First-principles data

As measured, BrTl (CsCl type, Pm-3m) has a density of 7.56 g/cm³. As measured, BrTl (Fm-3m) has a = 6.56 Å (film). With r²SCAN, we obtain for NaCl-type BrTl a density of 6.322 g/cm³, a mean distance to the nearest neighbour of 3.342 Å, a lattice constant a of 6.684 Å and a mean distance from the Br site to its 6 nearest neighbours of 3.342 Å.
Calculations on V5Si [Cmmm] with r²SCAN yield a density of 6.012 g/cm³, a mean distance to the nearest neighbour of 2.536 Å, a lattice constant a of 4.076 Å, a lattice constant b of 12.28 Å, a lattice constant c of 3.120 Å and a mean distance from the Si site to its 14 nearest neighbours of 2.731 Å.
With HSE12s, we obtain for Pd5Sn intermetallic [C2/m] (+3% biaxial strain in the (010) plane) a density of states within about 0.2 eV of the Fermi level of 0.349 states/eV per atom, an energy relative to the unstrained cell of 7.865 meV/atom and a mean in-plane stress, positive in tension of 2.572 GPa.
With r²SCAN, we obtain for BInN4Sc2 [Pm] a volume of 12.4 Å³/atom.